Calculated properties

Compound, Symmetry, Case, Method, Result, expt.
rocksalt zinc(II) oxide, -, "calcium atom occupying a zinc lattice site (Ca_Zn), 12.5% Ca", hybrid DFT (HSE06), length of lattice vector a 4.340 Å; mean dopant–neighbour distance over the 6 closest atoms 2.243 Å; relative change in mean atomic volume 4.651 %, -
TaNbN₂, P321, -, DFT (r2SCAN), length of lattice vector a 5.211 Å; length of lattice vector c 5.821 Å, -
ZrNi2Si2, I4/mmm, "As substituting for Ni, 1 in 10", DFT (r2SCAN), length of lattice vector a 3.754 Å; length of lattice vector c 9.797 Å; mean dopant–neighbour distance over the 4 closest atoms 2.453 Å; relative change in mean atomic volume 1.811 %, -
ScHfPd6, P4/mmm, "Ni substituting for Pd (next to 4 Hf and 8 Pd), 1 in 24", DFT (r2SCAN), length of lattice vector a 3.961 Å; length of lattice vector c 7.950 Å; mean dopant–neighbour distance over the 12 closest atoms 2.759 Å; relative change in mean atomic volume -0.772 %, -
NbWSe₄, Pm, -, r²SCAN+D3(BJ), length of lattice vector a 5.859 Å; b-axis length 3.384 Å; length of lattice vector c 6.676 Å; volumetric mass density 7.782 g/cm³; average nearest-neighbor distance ⟨dNN⟩ 2.541 Å; mean nearest-neighbour (NN) distance of tungsten for a coordination number of 6 2.542 Å, -
fergusonite LuNbO4, C2/c, -, DFT (PBEsol), length of lattice vector a 6.943 Å; b-axis length 10.79 Å; length of lattice vector c 5.028 Å; volumetric mass density 7.834 g/cm³; average nearest-neighbor distance ⟨dNN⟩ 1.946 Å; angle between the a and c axes of the conventional cell 131.6 degrees, "a = 6.981, b = 10.827, c = 5.041 Å (single crystal, single-crystal X-ray diffraction, on the paper's own axes)"
Ba₂MgGa₄Al₃, P-4m2, -, DFT (r2SCAN), length of lattice vector a 4.574 Å; length of lattice vector c 11.16 Å, -
TiNbMo₆, P4/mmm, "manganese atom occupying a molybdenum lattice site (Mn_Mo) (site 2 of 3), 1 in 24", DFT (r2SCAN), length of lattice vector a 4.463 Å; length of lattice vector c 6.307 Å; mean dopant–neighbour distance over the 8 closest atoms 2.696 Å; relative change in mean atomic volume -0.994 %, -
Zr₆CI₁₂, R-3, -, hybrid DFT (HSE06), length of lattice vector a 14.89 Å; length of lattice vector c 10.55 Å, "a = 14.508, c = 10.007 Å (hexagonal axes)"
LaYPd2, P4/mmm, -, DFT (r2SCAN), length of lattice vector a 3.576 Å; length of lattice vector c 7.207 Å, -
SrPtSb, P-6m2, -, DFT (r2SCAN), length of lattice vector a 4.531 Å; length of lattice vector c 4.540 Å, "a = 4.504, c = 4.507 Å (ordered AlB2 type)"
ZrCuGe, I4/mmm, "silicon atom occupying a germanium lattice site (Si_Ge), 1 in 10", DFT (r2SCAN), length of lattice vector a 3.796 Å; length of lattice vector c 13.53 Å; mean dopant–neighbour distance over the 9 closest atoms 2.631 Å; relative change in mean atomic volume -0.457 %, -
HfZrS2Se2, -, sheet, DFT (r2SCAN), length of lattice vector a 3.735 Å; b-axis length 12.91 Å; geometric thickness (center to center of the outermost atoms) 3.258 Å, -
FrSnBr₃, Pm-3m, "aluminum atom occupying a tin lattice site (Al_Sn), 25% Al", DFT (r2SCAN), length of lattice vector a 5.735 Å; mean dopant–neighbour distance over the 6 closest atoms 2.668 Å; relative change in mean atomic volume -6.019 %, -
IrPt₄Ni₅, P4/mmm, -, DFT (PBEsol), length of lattice vector a 2.669 Å; length of lattice vector c 17.81 Å, -
sodium lanthanum titanate (NaLaTi₂O₆), R3, -, DFT (r2SCAN), length of lattice vector a 5.468 Å; length of lattice vector c 13.38 Å, -
AuAg₅Zn₆, P-1, -, DFT (PBEsol), length of lattice vector a 4.568 Å; b-axis length 5.906 Å; length of lattice vector c 7.693 Å, -
uranium trisilicide (USi₃), Pm-3m, "strontium atom occupying a uranium lattice site (Sr_U), 1 in 8", DFT (r2SCAN), length of lattice vector a 4.036 Å; mean dopant–neighbour distance over the 12 closest atoms 2.894 Å; relative change in mean atomic volume 2.174 %, -
BaPtAs2O8, P-3, -, DFT (r2SCAN), length of lattice vector a 4.952 Å; length of lattice vector c 7.946 Å, -
Sr2V2O7, C2/m, -, hybrid DFT (HSE06), length of lattice vector a 7.584 Å; b-axis length 9.752 Å; length of lattice vector c 5.010 Å, -
WMoAl₁₀, P312, -, DFT (r2SCAN), length of lattice vector a 4.868 Å; length of lattice vector c 8.820 Å, -
Y₂ScInN₄, C2/m, -, DFT (r2SCAN), length of lattice vector a 22.01 Å; b-axis length 3.364 Å; length of lattice vector c 5.795 Å, -
In3As2Sb, P63mc, -, DFT (r2SCAN), length of lattice vector a 4.414 Å; length of lattice vector c 21.84 Å, -
indium disilicate (In₂Si₂O₇), C2/m, "rhodium atom occupying a silicon lattice site (Rh_Si), 1 in 6", DFT (r2SCAN), length of lattice vector a 6.674 Å; b-axis length 8.717 Å; length of lattice vector c 4.756 Å; mean dopant–neighbour distance over the 4 closest atoms 1.914 Å; relative change in mean atomic volume 2.074 %, -